Calculated properties

demicheleite-(I) (bismuth sulfoiodide) was studied in HSE06, where its calculated minimum direct band gap equals 2.50 eV, its calculated SOC-corrected band gap equals 1.67 eV and its calculated minimum direct band gap with spin-orbit coupling equals 1.69 eV. Measurements on BiSI (Pnma) find a smallest direct gap of 1.63 eV (room-temperature photoluminescence peak) and a band gap of 1.63 eV (band-edge photoluminescence peak at room temperature). Within r²SCAN, the 121Sb Mössbauer spectrum of FeSr$_{3}$Sb$_{2}$O$_{9}$ [C2/m] is found to have a δ(Sb) relative to InSb of 7.15 mm/s, a quadrupole coupling eQV_zz at the Sb site of -1.26 mm/s, an antimony electric field gradient (V$_{zz}$) of 2.87 ×10²¹ V/m² and a η of the EFG at Sb of 0.57. Within r²SCAN, Sc$_{2}$Ce$_{2}$Si$_{2}$O [I4/mmm] is found to have an oxygen electric field gradient (V$_{zz}$) of 1.83 ×10²¹ V/m², a η of the EFG at O of 0.00, a magnitude of the O quadrupole coupling constant of 1.13 MHz and a highest-frequency O NQR line of 0.340 MHz. the Y-Ru-Hg compound Y$_{3}$Ru$_{2}$Hg [P4/mmm] was studied in r²SCAN, where its volume-specific absorption cross-section σ$_{abs}$/V of a small sphere in H₂O (400–700 nm) equals 19 μm²/μm³ and its volume-specific absorption cross-section σ$_{abs}$/V of a small sphere in H₂O (700–1350 nm) equals 6.9 μm²/μm³. Cs$_{3}$Tl$_{2}$InCl$_{6}$ (cesium thallium indium chloride) [C2/m] was studied in r²SCAN+rVV10, where its calculated E$_{gap}$ equals 3.10 eV. CaNaBrCl$_{2}$ [P2$_{1}$/m] was studied in r²SCAN+rVV10, where its magnitude of the Ca quadrupole coupling constant equals 0.786 MHz, its highest-frequency Ca NQR line equals 0.164 MHz, its bromine electric field gradient (V$_{zz}$) equals -2.66 ×10²¹ V/m², its η of the EFG at Br equals 0.05, its magnitude of the Br quadrupole coupling constant equals 19.9 MHz and its highest-frequency Br NQR line equals 9.93 MHz. La2ZnPtO6 [P21/c] was studied in r²SCAN, where its number of 5d electrons per platinum atom in filled states equals 7.6, its occupied Pt 5d band center relative to the valence band maximum equals -3.63 eV, its number of 2p electrons per oxygen atom in filled states equals 4.9 and its occupied O 2p band center relative to the valence band maximum equals -2.99 eV. Within r²SCAN, the Pr-V-Al compound PrV$_{2}$Al$_{20}$ [Fd$\bar{3}$m] is found to have a number of 5d electrons per praseodymium atom in filled states of 2.8, a DOS-weighted average of E − E$_{F}$ over occupied Pr 5d states of -3.16 eV, a number of 3d electrons per vanadium atom in filled states of 4.3, a DOS-weighted average of E − E$_{F}$ over occupied V 3d states of -2.14 eV, a number of 3p electrons per aluminum atom in filled states of 2.1 and a DOS-weighted average of E − E$_{F}$ over occupied Al 3p states of -4.30 eV. Within r²SCAN+rVV10, BiClF$_{2}$ [Cmcm] is found to have a mean Bi Bader volume of 16.3 Å3, a mean Cl Bader volume of 26.1 Å3 and a mean F Bader volume of 12.7 Å3. the Mg-W-Ir compound MgWIr$_{2}$ [P4/mmm] was studied in r²SCAN, where its average partial charge on magnesium by Bader partitioning equals 1.60 e, its average partial charge on tungsten by Bader partitioning equals 1.09 e and its average partial charge on iridium by Bader partitioning equals -1.35 e. AgBi$_{5}$Se$_{8}$ (silver bismuth selenide) [F$\bar{4}$3m] was studied in r²SCAN shifted to the HSE06 gap+SOC, where its direct absorption coefficient at 589 nm equals 31 per μm and its ideal solar cell efficiency η (thickness L = 0.5 μm, direct absorption) equals 29.2 %. the La-Ru-Ag compound La$_{4}$Ru$_{2}$Ag$_{3}$ [C2/c] was studied in r²SCAN, where its lanthanum 5d density of states at the Fermi energy per eV per lanthanum atom equals 0.99, its lanthanum 4f density of states at the Fermi energy per eV per lanthanum atom equals 0.090, its ruthenium 4d density of states at the Fermi energy per eV per ruthenium atom equals 0.44 and its silver 4d density of states at the Fermi energy per eV per silver atom equals 0.046.